First-principles data

We ran HSE on Ta3Rh5 [#38] and found that its volume is 15.0 Å3/atom.
When Sr2CuGa [#160] is calculated with r²SCAN, the formation energy per atom is -0.28 eV per atom.
When BaCu2GeS4 [#152] is calculated with r2SCAN+D3(BJ)-ATM, the computed E_gap is 1.51 eV. In the lab, it shows a band gap of 2.47 eV (powder).
We ran GGA-PBEsol on Pt3Ag2Cu [#164] (-1% strain applied along the [11-20] axis) and found that its electronic DOS in a window of about ±0.2 eV centered on the Fermi energy is 0.412 states/eV per atom, its energy difference ΔE with respect to the unstrained lattice is 1.260 meV atom⁻¹ and its uniaxial stress σ (positive in tension) is -2.797 GPa.
We ran mBEEF on Nb2Ta3 [C2/m] and found that its volume is 17.4 Å3/atom.
When chalcopyrite CGSe (-1.6% strain applied along the [100] axis) is calculated with r²SCAN, the energy difference ΔE with respect to the unstrained lattice is 0.961 meV atom⁻¹ and the uniaxial stress σ (positive in tension) is -0.869 GPa.
When Ta4C2Se2TeS [#8] is calculated with BEEF-vdW, the volume is 18.6 Å3/atom.
When SrAgAs [#194] is calculated with PET-OMAD-S (machine-learned potential), the isotropic shear modulus μ (Hill approximation) is 32.65 GPa, the modulus of elasticity (Hill average) is 81.26 GPa, the second-order elastic constant C11 is 125.5 GPa, the second-order elastic constant C12 is 44.52 GPa, the second-order elastic constant C13 is 28.53 GPa and the second-order elastic constant C33 is 60.36 GPa.
When LaAlS2 [#31] is calculated with HSE, the volume is 21.6 Å3/atom.
When Li2CdGeBr6 [#146] (using the Li2CdSnBr6 cell parameters) is calculated with LDA, the average high-frequency dielectric constant is 4.822, the direction-averaged n(0) is 2.196 and the double refraction (n_e − n_o) is 0.030.
When TaPd2Al [#123] ((001) in-plane biaxial strain of -1%) is calculated with HISS+SOC, the softest optical mode frequency at q = 0 (negative if unstable) is 118.5 cm-1.
When MgZnCuInS4 [#82] (+2.25% shear deformation between [001] and [110]) is calculated with r²SCAN, the softest optical mode frequency at q = 0 (negative if unstable) is 84.92 cm-1, the average high-frequency dielectric constant is 5.960 and the direction-averaged n(0) is 2.441.